Calculated properties

## Pb2ZrO5 (P21/c)
r²SCAN+rVV10 results
crystal density: 8.58 g cm⁻³
decomposition energy ΔE$_{d}$ (compound minus competing phases): 37 meV per atom
crystal binding energy relative to isolated atoms: 5.41 eV per atom

## FeV(BO$_{3}$)$_{2}$ (No. 13)
r²SCAN+U results
formation energy: -2.42 eV per atom

## cubic Sr2Si (Fm-3m)
r2SCAN results
B$_{0}$: 31 GPa

## NbPTe3Se (P1)
r²SCAN+rVV10 results
formation energy: -0.37 eV per atom

## thallium bismuth telluride (No. 166)
r2SCAN results
B$_{0}$: 32 GPa

## Ni11Ir (P4/nmm)
r2SCAN results
formation energy: 0.04 eV per atom

## NbMnP (No. 62)
r2SCAN results
theoretical band-gap energy: 0.00 eV

## Heusler Co$_{2}$TiSn
r2SCAN results
volume: 13.9 Å³ per atom
experiment: volume = 13.91 Å³/atom (diffraction)